Computed values

Formula	Symmetry	Case	measured	Functional	Remark	Result
InSn	P-3m1	2 + 2 superlattice	-	r2SCAN	-	theoretical density 7.239 g cm⁻³; average nearest-neighbor distance around In (CN = 12) 3.355 Å; average nearest-neighbor distance around Sn (CN = 12) 3.362 Å
Co₂WNbTa₂Ti₂	P4̄m2, No. 115	1/1 SL	-	r2SCAN+rVV10	-	E_form 0.0 eV per atom
AgTi	Pmma, No. 51	-	-	HISS	-	calculated electronic band gap 0.0 eV
NdSF	P4/nmm	-	-	HSE06	-	net magnetic moment μ 1.0 μB per atom
CrMnB₂	I4̄m2, No. 119	1/1 SL	-	HSE06	-	calculated electronic band gap 0.0 eV
PbPtPdYb	P4/mmm, No. 123	3/3 SL	-	r2SCAN	doubtful: two programs disagree under PBEsol	mean atomic volume 20 Å³/atom
CsSbS₂	R3m, No. 160	-	-	HSE06	-	E_form -0.6 eV per atom
B1 InP	-	-	bulk modulus 130 GPa (NaCl, high-pressure phase, extrapolated to zero pressure, ADXD)	GFN1-xTB (tight binding)	-	incompressibility 100 GPa
Ba₂CPNBr₂	Cm, No. 8	-	-	DD-RSH-CAM	-	optical transition energy (median) 8.989 eV
Sc₂AgCuS₄	P222₁, No. 17	2/2 SL	-	MACE-MPA-0 (machine-learned potential)	-	E_form -1.1 eV per atom
Sr2Y2Ag2SeSTe4	Amm2	-	-	r2SCAN	-	E_form -1.6 eV per atom
delafossite CoPtO₂	-	-	-	r2SCAN	-	electronic density of states near the Fermi level (within about 0.4 eV) 0.181 states/eV per atom
MnFeCo6Ga4	Cmmm	1 + 1 superlattice	-	PBEsol	-	theoretical density 8.971 g cm⁻³; ⟨dNN⟩ 2.437 Å; unit-cell parameter a 3.977 Å; cell parameter along the b axis 11.94 Å; lattice parameter c 5.793 Å; average nearest-neighbor distance around Mn (CN = 14) 2.616 Å
AuCoCaSiGe	P4̄m2, No. 115	2/2 SL	-	PET-OMat-S (machine-learned potential)	-	GH 39.83 GPa; VRH Young's modulus 103.4 GPa; isotropic Poisson ratio (VRH) 0.298; polycrystalline P-wave velocity 4.338 km/s; transverse acoustic velocity vT in polycrystalline form 2.329 km/s; θD from elastic constants 295.8 K
Sn₂In₄AgLiSr₂	Aem2, No. 39	2/2 SL	-	PET-OMat-S (machine-learned potential)	-	incompressibility 35 GPa
Fe3CuSb4Te4	Pm	-	-	HSE06	not the ground state	net magnetic moment μ 0.7 μB per atom
Ti₆TeS	Amm2, No. 38	1/1 SL	-	PBEsol	-	mean atomic volume 16 Å³/atom
ZrHfB₄	P6/mmm, No. 191	1/1 SL	ZrHfB4 (alloy, P6/mmm): Young's modulus 528.2 GPa (98% dense, micro-indentation)	PBEsol	-	electronic density of states near the Fermi level (within about 0.4 eV) 0.100 states/eV per atom; GH 249.6 GPa; VRH Young's modulus 565.1 GPa; elastic stiffness coefficient c11 605.1 GPa; elastic stiffness coefficient c12 61.66 GPa; elastic stiffness coefficient c13 128.3 GPa
AlScTe₂	P6̄m2, No. 187	2/2 SL	-	LDA	-	calculated electronic band gap 0.0 eV
ZrCuSiAs-type LaZnAsO	P4/nmm	-	-	r2SCAN	-	strong-absorption onset (α = 10 μm⁻¹) 2.640 eV; power reflection coefficient at 589 nm 31.69 %; real part of the complex refractive index at 589 nm 3.576; 589 nm extinction coefficient 0.032; real part of the complex refractive index at 193 nm 1.591; 193 nm extinction coefficient 1.985
HgCdTe₂	P3m1, No. 156	3/3 SL	-	PET-OMat-S+D3(BJ) (machine-learned potential)	-	GH 12.63 GPa; VRH Young's modulus 34.34 GPa; isotropic Poisson ratio (VRH) 0.360; polycrystalline P-wave velocity 2.924 km/s; transverse acoustic velocity vT in polycrystalline form 1.368 km/s; θD from elastic constants 140.2 K
NbAs₂	C2/m, No. 12	-	a = 9.402, b = 3.395, c = 7.821 Å (powder X-ray diffraction, on the paper's own axes), density 7.41 g/cm³ (monoclinic)	r2SCAN	-	unit-cell parameter a 9.375 Å; cell parameter along the b axis 3.416 Å; lattice parameter c 7.841 Å; theoretical density 7.376 g cm⁻³; ⟨dNN⟩ 2.610 Å; lattice angle β of the conventional cell 119.5 deg
Ni₂HfSi₂	I4/mmm, No. 139	-	-	r2SCAN	-	electronic density of states near the Fermi level (within about 0.4 eV) 0.519 states/eV per atom
CaBaSeTe	P2₁/m, No. 11	-	-	r2SCAN	-	average nearest-neighbor distance around Se (CN = 6) 3.190 Å
LiSrP	P6̄m2, No. 187	-	-	HSE06	-	mean atomic volume 22 Å³/atom
AuPd	Pm3̄m, No. 221	1/1 SL	-	r2SCAN-L	-	mean atomic volume 17 Å³/atom
SnMg₂SiN₄	Cm, No. 8	1/1 SL	-	r2SCAN	doubtful	harmonic average of the effective mass of holes over crystal directions 1.635 m₀
Co₂AsTe₂	-	atomically thin sheet, parallel bilayer, Te-on-Te stacking	-	OFR2	-	work function 4.6 eV
CrCuTe₂	R3̄m, No. 166	-	-	r2SCAN	-	net magnetic moment μ 0.8 μB per atom
InSb₂Te₄	-	atomically thin sheet	-	optPBE-vdW	-	E_form -0.1 eV per atom
Ti₂Si	I4/mcm, No. 140	-	-	rMS-RPBEl	-	electronic density of states near the Fermi level (within about 0.4 eV) 0.599 states/eV per atom
GaAlHgAgO₄	P6̄m2, No. 187	2/2 SL	-	r2SCAN	-	E_form -1.7 eV per atom